Relaxed structures from a DFT study of interstitial Ta in BN (F-43m)

They can include metastable forms and reference structures, such as a clean host or a free molecule. Learned potentials proposed many of the starting structures, and made any amorphous part.

A periodic cell (B64N64Ta, charge +5), relaxed in r2SCAN with forces of up to 0.39 eV/Å left:
129
Lattice="-7.2194 0 7.2194 0 7.2194 7.2194 -7.2194 7.2194 0" pbc="T T T"
B -1.81 1.806 1.793
N -2.703 2.697 2.657
N -4.528 4.526 2.685
N -6.34 6.338 2.686
N -8.164 8.159 2.664
B -5.445 5.443 3.61
B -7.19 7.184 3.641
B -3.686 3.683 3.66
B -9.039 9.035 3.749
N -4.534 2.729 4.488
N -6.337 4.534 4.489
N -2.732 4.53 4.487
N -8.142 6.338 4.485
N -4.536 6.335 4.489
N -9.952 8.138 4.502
N -6.343 8.136 4.485
N -8.141 9.947 4.503
B -3.637 1.833 5.415
B -5.434 3.642 5.396
B -1.837 3.633 5.415
B -7.22 5.441 5.385
B -3.645 5.431 5.396
B -9.033 7.242 5.403
B -5.445 7.217 5.385
B -7.245 9.028 5.404
N -6.34 2.729 6.295
N -8.136 4.529 6.295
N -4.535 4.532 6.292
N -9.948 6.34 6.291
N -6.338 6.334 6.289
N -2.732 6.336 6.295
N -11.755 8.145 6.291
N -8.144 8.14 6.292
N -4.533 8.133 6.296
N -9.951 9.947 6.295
N -6.342 9.944 6.29
N -8.149 11.75 6.291
B -7.171 3.683 7.143
B -3.687 7.167 7.142
B -5.413 1.833 7.191
B -3.63 3.628 7.199
B -5.435 5.431 7.185
B -1.836 5.409 7.192
B -8.968 5.522 7.186
B -7.243 7.24 7.195
B -10.846 7.262 7.198
B -9.05 9.047 7.201
B -5.525 8.966 7.188
B -7.263 10.843 7.197
N -8.167 2.696 8.133
N -6.34 4.53 8.096
N -11.751 6.337 8.096
N -4.534 6.336 8.095
N -8.115 6.367 8.099
N -13.542 8.136 8.095
N -9.948 8.144 8.098
N -6.371 8.112 8.098
N -2.7 8.165 8.13
N -11.75 9.947 8.095
N -8.146 9.946 8.097
N -9.95 11.748 8.096
N -6.341 11.75 8.095
N -8.139 13.539 8.096
N -9.774 4.711 8.253
N -4.715 9.773 8.254
B -5.413 3.634 8.992
B -3.638 5.411 8.992
B -7.217 5.46 9
B -12.644 7.241 9.016
B -5.463 7.215 8.999
B -9.042 7.264 9.005
B -14.296 9.033 9.011
B -10.846 9.048 8.999
B -7.267 9.039 9.006
B -9.049 10.844 8.998
B -7.244 12.641 9.017
B -9.039 14.292 9.01
B -8.974 3.78 9.072
B -10.857 5.525 9.078
B -3.783 8.971 9.073
B -5.527 10.854 9.078
N -8.108 4.553 9.939
N -6.341 6.338 9.899
N -9.948 6.366 9.93
N -11.752 8.139 9.902
N -8.147 8.143 9.903
N -4.556 8.105 9.938
N -13.542 9.947 9.906
N -9.948 9.946 9.9
N -6.369 9.945 9.93
N -8.142 11.749 9.903
N -11.755 11.751 9.897
N -9.951 13.539 9.906
B -7.238 3.633 10.811
B -5.444 5.44 10.784
B -9.049 5.46 10.832
B -10.854 7.243 10.807
B -7.248 7.245 10.803
B -3.638 7.234 10.811
B -12.645 9.028 10.803
B -9.045 9.042 10.786
B -5.462 9.046 10.831
B -10.849 10.846 10.784
B -7.244 10.851 10.808
B -9.034 12.64 10.803
N -8.149 6.339 11.707
N -9.95 8.12 11.684
N -6.342 8.147 11.707
N -11.757 9.943 11.701
N -8.122 9.947 11.684
N -13.593 11.753 11.674
N -9.948 11.753 11.702
N -11.758 13.588 11.674
B -10.866 8.974 12.529
B -12.736 10.846 12.527
B -8.978 10.863 12.529
B -10.85 12.733 12.528
B -7.265 5.439 12.605
B -9.052 7.218 12.588
B -5.442 7.261 12.605
B -7.221 9.047 12.588
N -11.938 11.933 13.312
N -9.808 9.807 13.354
N -8.115 8.111 13.493
N -13.592 13.589 13.509
B -8.983 8.98 14.266
B -7.239 7.236 14.413
Ta -10.899 10.896 14.415
B -12.739 12.737 14.412

A periodic cell (B64N64Ta, charge +3), relaxed in r2SCAN with forces of up to 0.59 eV/Å left:
129
Lattice="-7.2194 0 7.2194 0 7.2194 7.2194 -7.2194 7.2194 0" pbc="T T T"
B -5.413 3.644 1.82
B -7.204 5.431 1.816
B -3.599 1.903 1.865
B -8.96 7.303 1.874
N -2.708 2.762 2.748
N -4.511 4.549 2.724
N -6.312 6.349 2.707
N -8.096 8.157 2.733
B -3.608 0.031 3.638
B -5.409 1.83 3.628
B -1.806 1.839 3.637
B -7.201 3.631 3.62
B -3.61 3.625 3.619
B -8.993 5.434 3.629
B -5.448 5.424 3.595
B -7.23 7.24 3.591
N -6.38 8.236 4.419
N -4.504 2.723 4.522
N -6.3 4.538 4.526
N -2.706 4.495 4.485
N -8.094 6.348 4.524
N -4.534 6.392 4.52
N -9.913 8.143 4.524
N -8.118 9.953 4.524
B -5.242 7.702 4.929
B -7.196 1.832 5.417
B -8.997 3.649 5.417
B -5.407 3.602 5.422
B -3.54 5.331 5.401
B -10.811 5.445 5.428
B -7.217 5.413 5.429
B -12.618 7.245 5.427
B -9.01 7.239 5.429
B -10.819 9.037 5.428
B -7.236 9.077 5.435
B -9.008 10.823 5.421
N -2.471 6.137 6.072
B -5.008 6.684 6.067
N -4.573 8.215 6.199
N -6.307 2.723 6.325
N -8.114 4.529 6.327
N -4.493 4.482 6.349
N -9.91 6.34 6.326
N -11.717 8.142 6.326
N -8.091 8.133 6.323
N -9.904 9.937 6.328
N -6.305 9.949 6.326
N -8.061 11.705 6.316
N -6.34 6.229 6.439
B -7.193 0.032 7.215
B -8.971 1.896 7.235
B -10.821 3.648 7.228
B -7.222 3.609 7.235
B -12.618 5.443 7.228
B -9.019 5.435 7.232
B -10.812 7.242 7.225
B -12.618 9.04 7.223
B -9.002 9.039 7.232
B -5.449 9.088 7.249
B -10.81 10.81 7.232
B -7.188 10.838 7.237
B -8.892 12.563 7.201
B -5.502 5.282 7.346
B -7.223 7.229 7.262
Ta -3.436 6.945 7.412
N -8.094 2.75 8.131
N -9.921 4.535 8.134
N -11.718 6.343 8.128
N -8.118 6.33 8.146
N -13.524 8.146 8.127
N -9.903 8.143 8.127
N -6.299 8.13 8.134
N -11.713 9.94 8.134
N -8.1 9.949 8.13
N -4.507 9.956 8.126
N -9.921 11.765 8.119
N -6.306 11.76 8.13
N -8.118 13.575 8.115
N -6.362 4.443 8.179
N -2.568 8.376 8.269
N -4.755 6.097 8.386
B -7.203 1.835 9.024
B -9.02 3.642 9.043
B -10.826 5.44 9.029
B -12.62 7.242 9.013
B -9.004 7.247 9.029
B -10.791 9.057 9.012
B -7.206 9.052 9.043
B -12.632 10.819 9.047
B -8.987 10.847 9.044
B -7.238 5.417 9.064
B -5.483 7.223 9.124
B -10.852 12.56 9.162
N -8.124 4.528 9.947
N -9.916 6.342 9.937
N -8.099 8.147 9.93
N -4.503 8.14 9.936
N -11.705 8.162 9.916
N -13.532 9.961 9.922
N -9.896 9.957 9.928
N -6.303 9.953 9.935
N -8.103 11.762 9.933
N -9.925 13.574 9.931
N -6.347 6.327 9.985
N -11.724 11.696 9.994
B -7.217 3.638 10.846
B -9.006 5.428 10.828
B -7.202 7.24 10.843
B -10.742 7.295 10.777
B -12.607 9.136 10.75
B -8.973 9.067 10.815
B -10.79 10.851 10.85
B -12.631 12.646 10.873
N -8.068 6.332 11.702
N -6.304 8.145 11.741
N -9.879 8.155 11.718
N -11.696 9.965 11.723
N -8.099 9.958 11.735
N -13.519 11.741 11.748
N -9.901 11.763 11.738
N -11.719 13.557 11.744
B -8.92 7.234 12.561
B -10.737 9.116 12.581
B -14.397 12.649 12.635
B -12.613 10.863 12.651
N -8.112 8.143 13.54
N -9.909 9.962 13.537
N -11.717 11.757 13.543
N -13.522 13.559 13.542

A periodic cell (B64N64Ta, charge +1), relaxed in r2SCAN with forces of up to 0.48 eV/Å left:
129
Lattice="-7.2194 0 7.2194 0 7.2194 7.2194 -7.2194 7.2194 0" pbc="T T T"
B -5.402 3.644 1.815
B -7.2 5.442 1.805
B -3.592 1.886 1.854
B -8.973 7.285 1.854
N -2.697 2.745 2.743
N -4.496 4.528 2.694
N -6.3 6.343 2.689
N -8.088 8.141 2.732
B -5.405 1.838 3.631
B -3.596 3.62 3.608
B -7.193 3.656 3.627
B -8.991 5.444 3.633
B -5.382 5.444 3.566
B -10.819 7.248 3.638
B -7.193 7.24 3.605
B -9.009 9.043 3.632
N -4.374 6.338 4.313
N -6.298 8.176 4.427
N -4.501 2.735 4.524
N -2.686 4.484 4.47
N -6.284 4.574 4.535
N -8.089 6.349 4.533
N -9.91 8.144 4.528
N -8.096 9.927 4.524
B -5.155 7.409 4.976
B -3.576 5.389 5.3
B -5.398 0.027 5.425
B -7.2 1.838 5.418
B -3.597 1.829 5.426
B -9 3.643 5.425
B -5.406 3.641 5.424
B -10.807 5.439 5.427
B -9.003 7.242 5.433
B -7.188 9.028 5.425
B -9.002 10.824 5.408
B -7.225 5.436 5.462
N -2.493 6.146 6.053
N -4.535 8.36 6.245
N -6.304 2.732 6.322
N -8.122 4.521 6.335
N -4.505 4.541 6.331
N -9.907 6.338 6.327
N -11.714 8.146 6.323
N -8.098 8.135 6.337
N -9.908 9.951 6.321
N -6.311 9.957 6.325
N -8.066 11.711 6.311
B -5.298 6.945 6.351
N -6.489 6.217 6.572
B -7.199 0.03 7.212
B -5.398 1.83 7.219
B -8.987 1.876 7.231
B -10.812 3.637 7.223
B -7.223 3.604 7.24
B -3.599 3.629 7.219
B -12.614 5.439 7.222
B -9.021 5.429 7.241
B -10.808 7.245 7.223
B -9.005 9.05 7.227
B -5.42 9.121 7.235
B -7.192 10.842 7.226
B -8.924 12.589 7.18
Ta -3.558 6.959 7.329
B -7.29 7.227 7.325
B -5.511 5.311 7.36
N -8.095 2.733 8.131
N -9.914 4.523 8.127
N -11.71 6.339 8.117
N -13.521 8.146 8.116
N -9.902 8.151 8.119
N -11.713 9.953 8.121
N -8.103 9.958 8.13
N -4.502 9.97 8.139
N -9.923 11.773 8.116
N -6.303 11.76 8.122
N -8.115 13.571 8.106
N -6.362 4.431 8.192
N -8.152 6.329 8.184
N -6.31 8.141 8.157
N -2.586 8.339 8.257
N -4.743 6.076 8.441
B -9.013 3.625 9.04
B -10.806 5.432 9.015
B -12.609 7.248 9.007
B -9.008 7.243 9.035
B -14.418 9.042 9.029
B -10.798 9.058 9.008
B -8.995 10.86 9.037
B -7.24 5.408 9.073
B -5.479 7.218 9.134
B -7.206 9.062 9.051
B -12.63 10.808 9.058
B -10.848 12.568 9.167
N -8.114 4.51 9.948
N -9.871 6.334 9.891
N -4.502 8.141 9.947
N -11.694 8.162 9.884
N -8.099 8.155 9.934
N -13.523 9.938 9.929
N -9.897 9.962 9.923
N -6.299 9.965 9.943
N -8.1 11.771 9.932
N -9.917 13.567 9.947
N -6.352 6.326 9.995
N -11.72 11.686 10.006
B -10.741 7.247 10.726
B -8.996 5.421 10.815
B -7.206 7.245 10.846
B -12.605 9.075 10.785
B -8.984 9.067 10.822
B -14.423 10.833 10.845
B -10.798 10.84 10.856
B -12.629 12.639 10.874
N -8.067 6.333 11.7
N -9.88 8.153 11.7
N -6.301 8.15 11.743
N -11.702 9.968 11.713
N -8.093 9.968 11.736
N -13.52 11.737 11.747
N -9.898 11.763 11.741
N -11.718 13.556 11.746
B -8.941 7.24 12.554
B -10.787 9.107 12.585
B -12.609 10.852 12.64
B -14.402 12.648 12.632
N -8.11 8.143 13.535
N -9.899 9.967 13.531
N -11.713 11.753 13.54
N -13.519 13.558 13.538

A periodic cell (B64N64Ta, charge +2, net moment 1 μB), relaxed in r2SCAN with forces of up to 0.55 eV/Å left:
129
Lattice="-7.2194 0 7.2194 0 7.2194 7.2194 -7.2194 7.2194 0" pbc="T T T"
B -5.41 3.645 1.82
B -7.202 5.436 1.817
B -3.594 1.901 1.859
B -8.961 7.303 1.866
N -2.705 2.759 2.748
N -4.506 4.546 2.721
N -6.308 6.35 2.711
N -8.095 8.154 2.733
B -3.606 0.03 3.635
B -5.409 1.831 3.628
B -1.8 1.837 3.635
B -7.201 3.634 3.621
B -3.605 3.625 3.619
B -8.994 5.436 3.628
B -5.431 5.431 3.602
B -7.22 7.248 3.605
N -6.379 8.236 4.421
N -4.503 2.724 4.522
N -6.3 4.54 4.527
N -2.699 4.49 4.485
N -8.097 6.345 4.525
N -4.486 6.357 4.491
N -9.913 8.142 4.523
N -8.115 9.949 4.524
B -5.17 7.732 4.915
B -7.199 1.832 5.418
B -8.999 3.648 5.42
B -5.407 3.608 5.424
B -10.81 5.443 5.428
B -7.219 5.416 5.432
B -3.552 5.351 5.383
B -12.619 7.244 5.427
B -9.008 7.239 5.43
B -10.818 9.038 5.427
B -7.226 9.062 5.426
B -9.006 10.823 5.416
N -2.468 6.133 6.076
B -5.063 6.733 6.07
N -4.546 8.255 6.232
N -6.307 2.723 6.325
N -8.114 4.528 6.329
N -4.496 4.489 6.348
N -9.91 6.339 6.327
N -11.717 8.142 6.326
N -8.094 8.132 6.326
N -9.905 9.937 6.326
N -6.306 9.948 6.325
N -8.059 11.703 6.315
N -6.36 6.223 6.451
B -7.195 0.032 7.216
B -8.975 1.896 7.234
B -10.816 3.647 7.227
B -7.222 3.609 7.237
B -12.617 5.442 7.228
B -9.018 5.434 7.233
B -10.812 7.241 7.227
B -12.619 9.04 7.225
B -9.002 9.038 7.231
B -5.436 9.087 7.244
B -10.813 10.815 7.231
B -7.186 10.835 7.233
B -8.902 12.57 7.188
B -5.504 5.285 7.342
B -7.229 7.227 7.265
Ta -3.475 6.95 7.4
N -8.093 2.749 8.132
N -9.919 4.535 8.135
N -11.717 6.341 8.127
N -8.121 6.329 8.149
N -13.525 8.146 8.126
N -9.903 8.143 8.125
N -6.304 8.131 8.137
N -11.715 9.941 8.132
N -8.102 9.949 8.13
N -4.503 9.962 8.129
N -9.922 11.761 8.119
N -6.305 11.76 8.129
N -8.117 13.574 8.114
N -6.362 4.441 8.18
N -2.568 8.373 8.264
N -4.76 6.093 8.39
B -7.2 1.835 9.028
B -9.018 3.64 9.043
B -10.82 5.441 9.031
B -12.617 7.245 9.015
B -9.007 7.243 9.033
B -10.798 9.051 9.015
B -7.208 9.051 9.043
B -12.634 10.816 9.05
B -8.992 10.847 9.043
B -7.238 5.414 9.064
B -5.486 7.221 9.121
B -10.854 12.56 9.156
N -8.122 4.525 9.946
N -9.908 6.341 9.931
N -8.101 8.146 9.931
N -4.503 8.139 9.935
N -11.706 8.159 9.902
N -13.529 9.959 9.921
N -9.9 9.955 9.929
N -6.302 9.954 9.936
N -8.104 11.763 9.932
N -9.925 13.573 9.931
N -6.349 6.326 9.986
N -11.724 11.696 9.993
B -7.213 3.631 10.844
B -9.006 5.426 10.826
B -7.204 7.239 10.844
B -10.768 7.278 10.793
B -12.615 9.111 10.773
B -8.982 9.062 10.821
B -10.797 10.849 10.854
B -12.632 12.644 10.872
N -8.067 6.33 11.703
N -6.304 8.145 11.741
N -9.879 8.151 11.72
N -11.699 9.98 11.724
N -8.1 9.958 11.736
N -13.52 11.74 11.747
N -9.902 11.765 11.738
N -11.72 13.557 11.743
B -8.927 7.23 12.563
B -10.763 9.107 12.588
B -12.611 10.861 12.647
B -14.399 12.646 12.634
N -8.111 8.144 13.54
N -9.902 9.969 13.536
N -11.716 11.758 13.544
N -13.522 13.558 13.542

A periodic cell (B64N64Ta, charge +4, net moment 1 μB), relaxed in r2SCAN with forces of up to 0.34 eV/Å left:
129
Lattice="-7.2194 0 7.2194 0 7.2194 7.2194 -7.2194 7.2194 0" pbc="T T T"
B -1.829 1.819 1.775
N -2.697 2.702 2.661
N -4.528 4.524 2.689
N -6.342 6.335 2.685
N -8.17 8.164 2.658
B -5.441 5.437 3.607
B -7.19 7.184 3.64
B -3.683 3.678 3.651
B -9.041 9.036 3.742
N -4.533 2.727 4.488
N -6.337 4.533 4.49
N -2.731 4.529 4.488
N -8.142 6.335 4.485
N -4.536 6.335 4.491
N -9.951 8.135 4.504
N -6.342 8.135 4.485
N -8.142 9.944 4.503
B -3.638 1.829 5.414
B -5.435 3.639 5.395
B -1.836 3.632 5.414
B -7.223 5.437 5.389
B -3.644 5.432 5.395
B -9.035 7.233 5.407
B -5.439 7.223 5.391
B -7.242 9.03 5.408
N -6.34 2.726 6.295
N -8.135 4.526 6.298
N -4.535 4.531 6.293
N -9.952 6.326 6.297
N -6.336 6.335 6.291
N -2.732 6.338 6.294
N -11.755 8.141 6.292
N -8.145 8.137 6.293
N -4.531 8.137 6.297
N -9.951 9.945 6.295
N -6.344 9.943 6.289
N -8.151 11.751 6.29
B -7.179 3.679 7.145
B -3.687 7.178 7.143
B -5.414 1.829 7.192
B -3.631 3.626 7.199
Ta -10.883 3.751 7.195
B -5.435 5.432 7.186
B -1.837 5.411 7.19
B -8.966 5.511 7.207
B -10.847 7.247 7.199
B -7.238 7.244 7.199
B -9.049 9.043 7.202
B -5.502 8.987 7.202
B -7.259 10.84 7.197
N -8.162 2.699 8.135
N -6.339 4.529 8.097
N -11.748 6.325 8.093
N -4.534 6.338 8.095
N -8.106 6.372 8.101
N -13.542 8.133 8.096
N -9.948 8.138 8.098
N -6.368 8.116 8.098
N -2.707 8.165 8.123
N -11.751 9.945 8.095
N -8.147 9.943 8.097
N -9.952 11.747 8.095
N -6.347 11.747 8.095
N -8.143 13.54 8.094
N -9.735 4.728 8.299
N -4.723 9.789 8.256
B -5.415 3.632 8.994
B -3.639 5.412 8.993
B -7.215 5.462 9.004
B -12.641 7.232 9.013
B -5.463 7.222 8.999
B -9.04 7.262 9.009
B -14.305 9.035 9.007
B -10.846 9.043 8.999
B -7.263 9.039 9.007
B -3.807 8.983 9.046
B -9.05 10.841 8.998
B -7.243 12.635 9.012
B -9.044 14.3 9.004
B -8.961 3.791 9.085
B -10.838 5.513 9.082
B -5.517 10.83 9.065
N -6.338 6.34 9.899
N -9.947 6.371 9.94
N -11.752 8.136 9.902
N -8.146 8.143 9.903
N -4.555 8.109 9.936
N -13.541 9.943 9.905
N -9.949 9.943 9.899
N -6.375 9.945 9.936
N -8.144 11.748 9.902
N -11.756 11.751 9.896
N -9.951 13.539 9.903
N -8.094 4.554 9.953
B -7.235 3.634 10.814
B -5.446 5.44 10.785
B -9.045 5.462 10.835
B -10.85 7.245 10.812
B -7.247 7.245 10.803
B -3.64 7.237 10.807
B -12.64 9.03 10.806
B -9.043 9.04 10.789
B -5.464 9.046 10.827
B -10.851 10.842 10.79
B -7.245 10.847 10.807
B -9.037 12.635 10.805
N -8.149 6.341 11.709
N -9.951 8.12 11.683
N -6.341 8.145 11.708
N -11.758 9.943 11.7
N -8.116 9.946 11.677
N -9.95 11.749 11.698
N -13.599 11.751 11.667
N -11.756 13.592 11.668
B -8.989 10.835 12.538
B -12.734 10.855 12.53
B -10.871 12.716 12.529
B -7.264 5.439 12.603
B -9.052 7.223 12.587
B -5.445 7.257 12.603
B -10.848 8.992 12.55
B -7.224 9.047 12.586
N -9.801 9.807 13.34
N -11.972 11.934 13.285
N -8.114 8.112 13.494
N -13.598 13.591 13.51
B -9.006 8.986 14.24
B -7.242 7.237 14.409
B -12.739 12.718 14.392

A periodic cell (B64N64Ta, net moment 1 μB), relaxed in r2SCAN with forces of up to 0.66 eV/Å left:
129
Lattice="-7.2194 0 7.2194 0 7.2194 7.2194 -7.2194 7.2194 0" pbc="T T T"
B -3.581 1.881 1.84
B -5.393 3.645 1.812
B -7.194 5.446 1.808
B -8.989 7.279 1.831
N -2.7 2.747 2.743
N -4.498 4.539 2.712
N -6.295 6.351 2.702
N -8.097 8.141 2.725
B -5.397 1.83 3.622
B -7.186 3.643 3.616
B -3.595 3.626 3.615
B -8.988 5.447 3.623
B -5.386 5.467 3.603
B -10.811 7.242 3.627
B -7.185 7.258 3.611
B -9.009 9.045 3.627
N -4.416 6.376 4.397
N -6.307 8.228 4.407
N -4.499 2.731 4.523
N -2.692 4.493 4.48
N -6.292 4.554 4.53
N -8.089 6.344 4.528
N -9.908 8.142 4.524
N -8.106 9.937 4.522
B -5.203 7.54 5.141
B -3.56 5.417 5.329
B -7.194 1.835 5.418
B -8.999 3.639 5.422
B -5.403 3.638 5.427
B -10.802 5.439 5.421
B -7.271 5.379 5.448
B -12.613 7.244 5.424
B -9 7.235 5.425
B -10.812 9.046 5.424
B -7.184 9.041 5.406
B -8.999 10.831 5.412
N -2.475 6.145 6.099
N -4.467 8.477 6.146
N -6.3 2.729 6.326
N -8.151 4.486 6.331
N -4.499 4.535 6.341
N -9.907 6.336 6.327
B -5.508 6.808 6.338
N -11.711 8.144 6.323
N -8.09 8.123 6.323
N -9.902 9.945 6.322
N -6.308 9.969 6.312
N -8.061 11.71 6.316
N -6.591 6.047 6.575
B -7.198 0.031 7.218
B -8.985 1.878 7.235
B -10.802 3.646 7.224
B -12.611 5.44 7.224
B -9.029 5.418 7.243
B -10.806 7.243 7.226
B -12.613 9.048 7.226
B -8.995 9.042 7.223
B -5.376 9.123 7.169
B -10.809 10.846 7.226
B -7.184 10.841 7.216
B -8.928 12.601 7.18
B -7.226 3.596 7.251
Ta -3.661 7.025 7.253
B -7.296 7.192 7.299
B -5.519 5.288 7.369
N -8.096 2.733 8.138
N -9.918 4.53 8.14
N -11.709 6.342 8.124
N -13.518 8.148 8.123
N -9.899 8.147 8.121
N -6.279 8.106 8.112
N -11.708 9.948 8.127
N -8.087 9.945 8.12
N -4.494 9.975 8.13
N -9.907 11.758 8.12
N -6.295 11.76 8.123
N -8.105 13.568 8.11
N -6.36 4.411 8.214
N -8.162 6.322 8.192
N -2.59 8.335 8.235
N -4.724 6.054 8.449
B -9.015 3.626 9.046
B -10.811 5.44 9.034
B -9.015 7.238 9.046
B -12.607 7.252 9.021
B -14.421 9.045 9.035
B -7.188 9.044 9.027
B -10.794 9.056 9.016
B -8.986 10.852 9.029
B -7.24 5.399 9.08
B -5.462 7.189 9.122
B -12.628 10.807 9.067
B -10.834 12.575 9.149
N -9.891 6.343 9.918
N -8.086 8.148 9.923
N -4.497 8.136 9.938
N -11.694 8.167 9.899
N -13.523 9.947 9.928
N -9.885 9.958 9.919
N -6.29 9.952 9.927
N -8.091 11.764 9.927
N -9.907 13.562 9.943
N -8.121 4.513 9.954
N -6.351 6.322 9.994
N -11.708 11.692 9.996
B -9.004 5.426 10.827
B -7.203 7.237 10.846
B -10.765 7.261 10.78
B -12.609 9.091 10.787
B -8.974 9.059 10.817
B -14.425 10.837 10.845
B -10.794 10.855 10.839
B -12.623 12.636 10.866
N -8.07 6.335 11.706
N -6.296 8.147 11.74
N -9.863 8.168 11.706
N -11.684 10.004 11.689
N -8.085 9.961 11.727
N -13.518 11.745 11.743
N -9.891 11.767 11.732
N -11.713 13.556 11.742
B -8.945 7.236 12.576
B -10.735 9.18 12.579
B -12.603 10.86 12.627
B -14.404 12.646 12.634
N -8.1 8.149 13.537
N -9.869 9.999 13.531
N -11.708 11.759 13.538
N -13.515 13.559 13.538

A periodic cell (B64N64Ta, charge +2, net moment 1 μB), relaxed in r2SCAN with forces of up to 0.16 eV/Å left:
129
Lattice="-7.2194 0 7.2194 0 7.2194 7.2194 -7.2194 7.2194 0" pbc="T T T"
B -2.337 2.324 1.275
B -5.434 7.231 1.797
B -7.186 8.999 1.83
N -2.678 2.696 2.735
N -4.526 4.526 2.678
N -6.335 6.324 2.694
N -8.123 8.111 2.713
B -3.655 3.651 3.61
B -5.438 5.434 3.6
B -7.224 7.215 3.611
B -9.01 9.003 3.648
B -5.434 9.03 3.596
N -4.531 2.724 4.489
N -6.334 4.528 4.495
N -2.728 4.529 4.489
N -8.142 6.321 4.504
N -4.533 6.33 4.494
N -9.946 8.127 4.502
N -6.335 8.129 4.5
N -8.139 9.936 4.501
B -3.628 1.82 5.404
B -5.433 3.631 5.4
B -1.829 3.622 5.403
B -7.231 5.433 5.393
B -3.638 5.428 5.398
B -9.041 7.23 5.401
B -5.438 7.226 5.393
B -7.249 9.031 5.399
B -5.511 10.859 5.355
N -6.339 2.719 6.301
N -8.151 4.511 6.312
N -4.532 4.526 6.298
N -9.956 6.331 6.308
N -6.334 6.329 6.296
N -2.728 6.335 6.295
N -11.754 8.139 6.298
N -8.148 8.134 6.295
N -4.527 8.144 6.297
N -9.95 9.941 6.297
N -6.367 9.94 6.286
N -8.152 11.75 6.293
B -5.428 1.818 7.209
B -7.221 3.638 7.19
B -3.63 3.623 7.203
Ta -10.683 3.672 7.158
B -5.433 5.427 7.196
B -1.829 5.423 7.205
B -8.97 5.542 7.231
B -10.855 7.244 7.209
B -7.231 7.248 7.198
B -3.656 7.215 7.175
B -9.049 9.039 7.202
B -5.519 9.01 7.19
B -7.263 10.845 7.2
B -5.512 12.692 7.186
N -6.338 4.525 8.105
N -11.756 6.333 8.102
N -4.531 6.336 8.101
N -8.087 6.387 8.107
N -13.548 8.127 8.11
N -9.948 8.138 8.105
N -6.364 8.117 8.096
N -2.678 8.086 8.128
N -11.752 9.941 8.103
N -8.15 9.941 8.102
N -9.95 11.746 8.102
N -6.367 11.758 8.104
N -8.139 13.542 8.107
N -8.097 2.682 8.156
N -4.77 9.837 8.203
N -9.722 4.806 8.318
B -5.428 3.618 9.009
B -3.628 5.422 9.006
B -7.203 5.46 9.013
B -5.455 7.221 8.999
B -9.035 7.262 9.014
B -10.852 9.038 9.007
B -7.253 9.041 9.005
B -3.87 9.028 9.02
B -9.049 10.844 9.006
B -5.519 10.854 9.035
B -7.249 12.647 9.014
B -9.01 14.397 9.041
B -8.984 3.845 9.109
B -10.843 5.518 9.071
N -6.327 6.339 9.907
N -9.945 6.376 9.946
N -11.755 8.135 9.909
N -8.136 8.141 9.903
N -4.554 8.114 9.931
N -13.547 9.934 9.918
N -9.948 9.939 9.905
N -6.364 9.949 9.926
N -11.754 11.746 9.904
N -8.148 11.748 9.91
N -9.945 13.542 9.917
N -8.078 4.562 9.969
B -7.226 3.62 10.827
B -5.439 5.429 10.802
B -9.04 5.46 10.841
B -10.851 7.236 10.809
B -7.235 7.24 10.806
B -3.623 7.23 10.817
B -9.034 9.031 10.784
B -5.455 9.048 10.826
B -10.856 10.837 10.802
B -7.231 10.847 10.798
B -9.041 12.645 10.816
N -8.139 6.335 11.71
N -9.945 8.098 11.667
N -6.328 8.138 11.706
N -11.757 9.941 11.709
N -8.088 9.938 11.657
N -13.588 11.747 11.681
N -9.955 11.736 11.711
N -11.755 13.572 11.692
B -10.845 8.976 12.525
B -8.972 10.813 12.502
B -7.252 5.434 12.613
B -9.041 7.205 12.585
B -5.44 7.245 12.617
B -7.205 9.035 12.587
B -10.89 12.686 12.58
N -9.733 9.728 13.235
N -11.993 11.89 13.378
N -8.082 8.08 13.485
N -13.591 13.585 13.517
B -8.999 8.935 14.192
B -7.228 7.222 14.426
